Computed values

| Crystal | Space group | Method | Mean atomic volume [A^3/atom] | experiment |
|---|---|---|---|---|
| D022 VNi3 | I4/mmm | PBE+D3 | 10.8 | volume 11.14 Å³/atom (diffraction) |
| CsBa2SnS4Cl | P21/c | HSE06+D3 | 29.7 | volume 30.44 Å³/atom (153 K, diffraction) |
| tantalum tetrachloride | C2/m | vdW-DF3-opt2 | 23.9 | volume 24.57 Å³/atom (diffraction) |
| Ni3B | Pnma | DFT-PBEsol | 9.1 | volume 9.48 Å³/atom (293 K, diffraction) |
| BaIn2O4 | P21/c | DFT-r2SCAN | 14.8 | volume 14.68 Å³/atom (diffraction) |
| diamond (carbon) | - | r2SCAN+rVV10 | 5.6 | volume 5.67 Å³/atom (293 K, diffraction) |
| CrP4 | C2/c | BEEF-vdW | 15.2 | - |
| half-Heusler hafnium nickel tin | F-43m | BLYP | 19.9 | volume 18.76 Å³/atom (diffraction) |
| Rb4Ge(P2Se6)2 | Pca21 | optB88-vdW | 30.1 | volume 30.18 Å³/atom (293 K, diffraction) |
| cubic Laves phase HoIr2 | - | vdW-DF3-opt2 | 17.6 | volume 17.51 Å³/atom (diffraction) |
| MnP-type iridium monosilicide | - | RPBE | 14.6 | volume 13.99 Å³/atom (diffraction) |
| B1 rubidium chloride | - | vdW-DF2 | 37.2 | volume 35.63 Å³/atom (diffraction) |
| C15 ZrCr2 | Fd-3m | rVV10 | 15.3 | volume 15.65 Å³/atom (diffraction) |
| apatite calcium fluoride phosphate | - | PBE+D3 | 12.5 | volume 12.47 Å³/atom (diffraction) |
| C14 HfAl2 | P63/mmc | revTPSS | 16.9 | - |
| RhSn2 | I4/mcm | MS2 | 19.8 | volume 19.25 Å³/atom (diffraction) |
| Heusler Rh2MnSn | Fm-3m | MACE-MPA-0 (a learned potential that was trained on PBE), at its own relaxed structure and not DFT's | 15.6 | volume 15.20 Å³/atom (diffraction) |
| chalcopyrite zinc silicon arsenide | - | r2SCAN+D3 | 21.1 | - |
| CaC2-type LuC2 | I4/mmm | revPBE+D3 | 12.5 | - |
| KZn4(BO3)3 | P2/c | DFT-PBEsol | 12.7 | volume 12.70 Å³/atom (diffraction) |
| Sr2Bi2O5 | Pnma | AM05 | 19.0 | - |
| Heusler Rh2CuSn | Fm-3m | RPBE | 15.3 | volume 14.51 Å³/atom (diffraction) |
| body-centered cubic barium | - | AM05 | 61.0 | volume 63.44 Å³/atom (300 K, diffraction) |
| tricobalt tetrasulfide | Fd-3m | rev-vdW-DF2 | 14.2 | volume 14.91 Å³/atom (diffraction) |